Na$_{2}$LiRh$_{3}$O$_{6}$ (010) surface (C2/m, no. 12), thickness t = 14.1 Å | r2SCAN | specific surface energy: 2.02 J m-2
Al$_{4}$P$_{2}$AsSb (R3m, no. 160) | PET-MAD-S 1.6 (machine-learned potential) | ΔE$_{f}$: -0.53 eV/atom
SnGeO$_{4}$ (P$\bar{4}$2$_{1}$m, no. 113) | PET-OMAD-S (machine-learned potential) | cell volume per atom: 10.8 Å^3/atom
rhombohedral perovskite BiAlO3, neutral Al-on-Bi antisite defect, vs. pure elements, 40 atoms/cell | PBEsol | formation energy E$_{f}$: -2.09 eV
α-quartz SiO$_{2}$ (0001) surface, thickness t = 9.1 Å | PBEsol | specific surface energy: 2.40 J m-2 [measured: SiO2 (quartz, P3121): mean surface energy = 0.78 J/m² (powder)]
Cd2SSe (R-3m), (11-20) surface, 6.0 Å film | PW91 (remark: doubtful) | mean density of states in a window of roughly ±0.2 eV centred on E$_{F}$: 0.373 states/eV per atom
Se (C2), Bi substituting for Se (site 1 of 2), under +2% of biaxial strain in the (11-20) plane, 8.33% Bi | LDA | calculated energy separation between the highest filled and lowest empty states: 0.000 eV
HfNb$_{2}$VC$_{4}$ (R3m, no. 160) | LDA | mean density of states in a window of roughly ±0.4 eV centred on E$_{F}$: 0.403 states/eV per atom
MnSiSb2 (P3m1) | PBEsol | cell volume per atom: 26.5 Å^3/atom
InGa2N3 (P63/mcm) | LDA (remark: doubtful: it includes the strain energy of another functional's geometry) | ΔE$_{f}$: 0.01 eV/atom
K$_{2}$AgSb (Cmcm, no. 63) | HSE06 | calculated band gap E$_{g}$: 1.74 eV
CoPdGe (P4/nmm), (100) surface, 8.9 Å film | r2SCAN (remark: doubtful: it includes the strain energy of another functional's geometry) | specific surface energy: 1.51 J m-2
Cd$_{3}$SeTe$_{2}$ (11$\bar{2}$0) surface (P3m1, no. 156), thickness t = 6.7 Å | PBE | valence band maximum below the vacuum level: 5.24 eV
Bi2Se3, Sb substituting for Se (3-fold site) in a sheet, 8.33% Sb | PBE+D4 | calculated maximum bandgap in the neighbourhood of the Fermi energy: 0.665 eV | calculated energy separation between the highest filled and lowest empty states: 0.000 eV
PbHCl (P6$_{3}$/mmc, no. 194), neutral V$_{H}$, relative to the pure elements, supercell of 24 atoms | vdW-DF-C09 (remark: doubtful: it includes the strain energy of another functional's geometry) | formation energy E$_{f}$: -0.15 eV
3R-ZnIn$_{2}$S$_{4}$, two-dimensional crystal, layer count 1 | PBE+D3(BJ) | cleaving energy: 0.57 J m-2
Sr$_{2}$H$_{2}$ClBr (P4mm, no. 99), neutral Br$_{i}$, 24-atom simulation cell | PBEsol (remark: doubtful) | largest local spin magnetic moment μ$_{spin}$: 0.145 μ_B
Ga$_{2}$NAs (P3m1, no. 156) | PBE | unit-cell edge length a: 3.630 Å | cell length c: 6.098 Å
LiCa$_{2}$Mg (Fm$\bar{3}$m, no. 225), Zr$_{Ca}$, substituted fraction x = 1/16 | PBE | unit-cell edge length a: 7.872 Å | mean dopant-site bond length (CN = 8): 3.202 Å | relative change in volume per atom: -3.047 %
rhombohedral LaOF (0001) surface, thickness t = 13.4 Å | r2SCAN | electron affinity χ: 1.32 eV
MgZn3F8 (Immm) | SevenNet-l3i5 (machine-learned potential) | cell volume per atom: 12.0 Å^3/atom
NiSi (Pmmn), (010) surface, 6.5 Å film | AM05 | specific surface energy: 2.14 J m-2
InGaAsSb (R3m), (11-20) surface, 8.8 Å film | PBE | calculated band gap E$_{g}$: 0.77 eV
HfZr$_{2}$Se$_{6}$ (P$\bar{3}$m1, no. 164), neutral V$_{Zr}$, relative to the pure elements, supercell of 36 atoms | SevenNet-0+D3(BJ) (machine-learned potential) | formation energy E$_{f}$: 6.31 eV
t-HfO$_{2}$ (100) surface, thickness t = 9.0 Å | r2SCAN | calculated direct gap E$_{g}$,dir: 3.739 eV [measured: bulk HfO2 (monoclinic, P21/c): smallest direct gap = 5.61 eV (powder, 300 K, diffuse reflectance)]
Fe2CoPdNi4 (Pmmm) | PBEsol | unit-cell edge length a: 3.526 Å | unit-cell edge length b: 3.605 Å | cell length c: 7.052 Å
NiH, (001) slab, thickness ≈ 9 Å | LDA (remark: doubtful) | mean density of states in a window of roughly ±0.2 eV centred on E$_{F}$: 0.525 states/eV per atom
In$_{4}$Ga$_{2}$Al$_{2}$Sb$_{5}$As$_{3}$ (Pm, no. 6) | PET-OMAD-S (machine-learned potential) | G$_{VRH}$: 22.96 GPa | Young's modulus (Voigt–Reuss–Hill average): 59.60 GPa | highest Γ-point phonon frequency of the simulation cell: 327.3 cm-1 | alloy formation enthalpy from the R3m parent compounds In$_{2}$GaAlAs$_{4}$ and In$_{2}$GaAlSb$_{4}$: 21.49 meV atom⁻¹
Nb$_{3}$W$_{3}$C$_{5}$ (Cm, no. 8) | PET-OMAD-S (machine-learned potential) | ΔE$_{f}$: -0.31 eV/atom
TiVO$_{4}$ (100) surface (Cmmm, no. 65), thickness t = 12.9 Å | MACE-MPA-0 (machine-learned potential) | specific surface energy: 0.24 J m-2
CrHf$_{2}$CN$_{2}$ (P3m1, no. 156), Pb$_{Hf}$ (next to 3 C and 3 N), x_Pb = 25% | AM05 | mean density of states in a window of roughly ±0.4 eV centred on E$_{F}$: 0.312 states/eV per atom | spin polarisation near the Fermi level: 24.77 % | total magnetic moment per cell: 4.508 μ_B | largest local spin magnetic moment μ$_{spin}$: 2.257 μ_B
Sn$_{4}$TeS$_{3}$Se$_{4}$ (P3m1, no. 156), two-dimensional crystal, layer count 1 | optB86b-vdW | effective mass of electrons: 0.32 m₀